How well do first-principles methods describe defect chalcopyrite Hg2SnSe4 (I-4)?

Lattice constant c. Calculations give 11.98 Å with PBE. Experiment gives 11.557 Å (thiogallate (defect chalcopyrite)), 11.558 Å and 11.55 Å (thiogallate (defect chalcopyrite)).